Simulation summary

Co₇GaNi₈ (space group P4/mmm, No. 123)
functional: r²SCAN
shear modulus: 88 GPa
modulus of elasticity: 232 GPa

InTe (space group P6₃/mmc, No. 194), temperature: 300
functional: r2SCAN+rVV10
κ_ph ∥ c (300 K, BTE, r2SCAN): 1.34 W/m·K
expt.: InTe (I4/mcm): thermal conductivity 1.2 W/(m K) (single crystal, along c, 300 K, less the electrons' part, PPMS thermal transport option)

ordered GaSb₀.₅As₀.₅ (space group Pmn2₁, No. 31)
functional: r2SCAN+rVV10
theoretical energy band gap: 0.19 eV
expt.: GaSb0.5As0.5 (alloy, F-43m): band gap 0.81 eV

RhSbSe (space group P2₁3, No. 198)
functional: HSE06
theoretical smallest direct gap: 1.54 eV

AuK (space group Fm3̄m, No. 225)
functional: r2SCAN+rVV10
shear modulus: 6 GPa
modulus of elasticity: 15 GPa

F₆NOP (space group P1, No. 1), element: O, hole: whole
functional: r2SCAN, with a whole hole
position of the first maximum in the first derivative of the full-core-hole O K-edge XAS spectrum: 535.1 eV
O K-edge first-peak energy with a full core hole: 535.4 eV
cross-section σ at the first oxygen K-edge NEXAFS peak with a full 1s hole: 7.646 Mb
O K-edge XANES main peak position with a full core hole: 535.4 eV

BeS₃Si (space group P4₂/mcm, No. 132)
functional: r²SCAN
density ρ: 2.38 g/cm³
decomposition energy ΔE_d (compound minus competing phases): 47 meV per atom
cohesive energy (E_coh): 4.36 eV/atom

(3 1 1)-oriented BiGaO₄ surface (space group Cmmm, No. 65)
functional: r²SCAN
ionization potential: 6.00 eV

CuLaPbSe₃ (space group Pnma, No. 62)
functional: HSE06
E_f: -1.22 eV/atom

(1 1 0)-oriented Ca₆NOPb₂ surface (space group Fm3̄m, No. 225)
functional: r²SCAN
E_vac − E_F: 2.77 eV

CoCsO₂ (space group Cmcm, No. 63)
functional: r2SCAN+U
density ρ: 4.18 g/cm³

GaS₄Sb (space group I4̄, No. 82)
functional: r2SCAN+rVV10
theoretical energy band gap: 2.09 eV

In₄NaSe₅ (space group I4/m, No. 87)
functional: linear response in r2SCAN
electron-phonon coupling constant: 1.01

Na₃O₇W₂ (space group P4₂/mnm, No. 136)
functional: r2SCAN+rVV10, from the optical spectrum
plasma frequency of the Drude term: 2.88 eV

ordered GaSb₀.₇₅As₀.₂₅ (space group I4̄2m, No. 121)
functional: r2SCAN with the gap of HSE06, with independent particles
imaginary part of the film's refractive index at 365 nm: 1.68
film RI at 365 nm: 3.88

Mg2Al2S5 (space group P-3m1), temperature: 300
functional: HSE06+D3
HSE06 BTE lattice thermal conductivity κ_L in the best-conducting direction at 300 K: 16.73 W/m·K
average isotopically pure lattice thermal conductivity at 300 K (BTE, HSE06): 12.04 W/m·K
fraction of the scattering of heat-carrying phonons arising from four-phonon (4ph) processes in an HSE06 Boltzmann transport calculation at 300 K: 6.0 %
MFP below which phonons contribute 50% of κ_lat at 300 K (HSE06, BTE): 31.5 nm
κ_ph(300 K) along a from HSE06 Boltzmann transport calculations: 16.73 W/m·K
lattice contribution to the thermal conductivity along b at 300 K (Boltzmann transport, HSE06 hybrid functional): 16.73 W/m·K